* tetragonal CoO6TaTi [P42nm]: r²SCAN+U atomic volume 10.3 Å^3/atom
* orthorhombic B2Fe2GaH [Cmmm]: r²SCAN atomic volume 8.2 Å^3/atom
* Gd8RhTa7O32 [C2]: r²SCAN atomic volume 12.6 Å^3/atom
* orthorhombic GeO4Pb [Pbcn]: r²SCAN atomic volume 11.5 Å^3/atom
* Y5Ge4Te [Pmmn]: r²SCAN atomic volume 24.1 Å^3/atom
* orthorhombic B2OsV2 [Pmmn]: r²SCAN atomic volume 10.0 Å^3/atom
* triclinic Bi3O16SnTa3W [P-1]: r²SCAN atomic volume 13.8 Å^3/atom
* triclinic Ca2Cl5Cs [P-1]: r²SCAN+rVV10 atomic volume 35.2 Å^3/atom
* rhombohedral Mg6Ni13Rh3Si7 [R3m]: r²SCAN atomic volume 12.6 Å^3/atom
* monoclinic Ga20O40PdSn4 [C2/m]: r²SCANh atomic volume 11.4 Å^3/atom
* rhombohedral BaNiO3 [R-3m]: r²SCAN+U atomic volume 13.0 Å^3/atom; vs experiment: BaNiO3 (P63mc): volume = 13.20 Å³/atom (diffraction)
* Rb4PbO4 [P-1]: r²SCAN atomic volume 23.4 Å^3/atom